DFT results

According to DFT-r2SCAN, BaSr2MnO5 in I4/mcm has a net magnetic moment of 0.0 μB/atom.
According to DFT-PBE, PtCrO2 in C2/m has a net magnetic moment of 0.0 μB/atom.
According to DFT (LDA), Pb4ReMnSr2 in I-4m2 has a net magnetic moment of 0.4 μB/atom.
At the DFT-PBEsol level, CrNb2Hf2N5 in R3m shows a net magnetic moment of 0.2 μB/atom.
At the DFT-HSE06 level, Cr3Se4 in C2/m (on the lattice of Cr3Te4) shows a net magnetic moment of 1.4 μB/atom.
At the DFT-r2SCAN level, NiAgNaO2 in Cmc2_1 shows a net magnetic moment of 0.0 μB/atom.
According to DFT-r2SCAN, CrSBr in Pmmn (spins alternating (110) planes) has a net magnetic moment of 0.0 μB/atom. Experiment gives CrSBr (orthorhombic layered van der Waals, Pmmn) a saturation moment per atom of 0.9167 μB (single crystal, in a saturating field, magnetization).
At the DFT (LDA) level, CuCdO2 in R3m (+0.5% uniaxial strain along [0001]) shows a net magnetic moment of 0.0 μB/atom.
According to DFT-PBEsol, GaCrP in P-62m has a net magnetic moment of 0.1 μB/atom.
At the DFT (LDA) level, NiCo in P4/nmm shows a net magnetic moment of 1.1 μB/atom. Experimentally, Co0.5Ni0.5 (alloy, fcc, Fm-3m) has a saturation moment per atom of 1.173 μB (298 K).
At the DFT-PBEsol level, half-Heusler ErNiSb in F-43m (-2.25% biaxial strain in the (001) plane, other dimensions held) shows a net magnetic moment of 0.9 μB/atom.
According to DFT-r2SCAN, CoCu2O3 in P2_1/m has a net magnetic moment of 0.0 μB/atom.
At the DFT-PBE level, RbMnSn4 in Pnma shows a net magnetic moment of 0.5 μB/atom.
At the DFT-PBE level, Ni3TeO6 in R3 (spins alternating (10-10) planes) shows a net magnetic moment of 0.0 μB/atom.
At the DFT-PBEsol level, SbFeO3 in R3c shows a net magnetic moment of 0.0 μB/atom.
According to DFT-PBE, CoFeB2 in Amm2 (+2% uniaxial strain along [100], other dimensions held) has a net magnetic moment of 0.2 μB/atom.
According to DFT-r2SCAN, NiVNb2O8 in Cm has a net magnetic moment of 0.1 μB/atom.
According to PBEsol+U, ZnCoTe2 in P-4m2 has a net magnetic moment of 0.0 μB/atom.
According to rev-vdW-DF2, Cr2PbSiO6 in P4mm has a net magnetic moment of 0.4 μB/atom.
According to WC, CrMoB4 in P6/mmm has a net magnetic moment of 0.0 μB/atom.
At the HSEsol level, CoKF3 in P4/mmm shows a net magnetic moment of 0.0 μB/atom.
At the DFT (LDA) level, NiAs-type CrTe in P63/mmc (+0.75% shear strain between [11-20] and [0001]) shows a net magnetic moment of 1.7 μB/atom. Measurements on unstrained CrTe (P63/mmc) find a saturation moment per atom of 1.2 μB (extrapolated to 0 K).
According to PBE+D3(BJ), SbVS4 in P-6m2 (spins alternating (10-10) planes) has a net magnetic moment of 0.0 μB/atom.
According to DFT-PBE, TaHfVS6 in P3m1 (+2% uniaxial strain along [1-100], other dimensions held) has a net magnetic moment of 0.1 μB/atom.